Computed values

With vdW-DF-C09, we obtain for Al4As2GaP3 [Cm] a calculated largest eigenvalue gap in the neighborhood of the Fermi level of 1.034 eV and a calculated energy of the lowest unoccupied state relative to the highest occupied state of 1.034 eV. Measurements on SnS2 (P-3m1) find a smallest direct gap of 2.88 eV (optical measurement). Calculations on berndtite (tin(IV) sulfide) [P-3m1] with HSE06@PBE yield a calculated lowest direct bandgap of 2.571 eV. Calculations on Al3Co3Ti2 [R3m] with PET-OMat-S (machine-learned potential) yield an atomic volume of 14 A^3/atom. Calculations on Mg2O4Zr [I-42d] with r2SCAN meta-GGA yield a calculated band gap Eg of 4.4 eV. With DFT (PBE), we obtain for NiCuSi [F-43m] a calculated band gap Eg of 0.0 eV. Calculations on a neutral Te vacancy in cadmium(II) telluride [P3m1] (36-atom cell, Cd-rich) with PET-OMat-S (machine-learned potential) yield a formation energy of 1.6 eV. With DFT (PBEsol), we obtain for the (11-20) surface plane of AlCInO [P3m1] (6.9 Å film) a calculated band gap Eg of 0.2 eV. With DFT (PBEsol), we obtain for PtPd2NiSiGe3 [Pm] an average distance d_avg from Ge to the 6 nearest atoms of 2.536 Å and an average distance d_avg from Si to the 6 nearest atoms of 2.467 Å. Calculations on the (110) surface plane of CoFeO2 [P4/mmm] (6.3 Å film) with revPBE (remark: not the ground state) yield a calculated band gap Eg of 0.0 eV. With revTPSS, we obtain for ordered Hf0.4Zr0.6N [C2/m] an electronic DOS in a window of about ±0.4 eV centered on the Fermi energy of 0.318 states/eV per atom. In experiments on GaSe (P63/mmc), the smallest direct gap is 1.97 eV (powder, diffuse reflectance). With HSE06@PBE, we obtain for beta-GaSe [P63/mmc] a calculated lowest direct bandgap of 1.599 eV. With DFT (PBE), we obtain for a neutral Cs vacancy in CsF3Hg [P4/mmm] (under -1.2% of biaxial strain in the (001) plane, 30-atom cell) a calculated largest eigenvalue gap in the neighborhood of the Fermi level of 0.766 eV and a calculated energy of the lowest unoccupied state relative to the highest occupied state of 0.000 eV. With rVV10, we obtain for a nanosheet of boron monophosphide [P63/mmc] (3 layers) an energy of cleavage of 0.4 J m-2. Calculations on Br substituting for Te in PtSeTe [P3m1] (1 in 9) with DFT (PBEsol) yield an energy of substitution of 0.6 eV. Calculations on a nanosheet of diarsenic trisulfide [P-1] (2 layers) with DFT-LDA yield an IP of 5.7 eV. Calculations on neutral H at an interstitial site in beta-trisilicon tetranitride (28-atom cell, N-rich) with DFT-LDA (remark: doubtful: it includes the strain energy of another functional's geometry) yield a formation energy of 3.0 eV.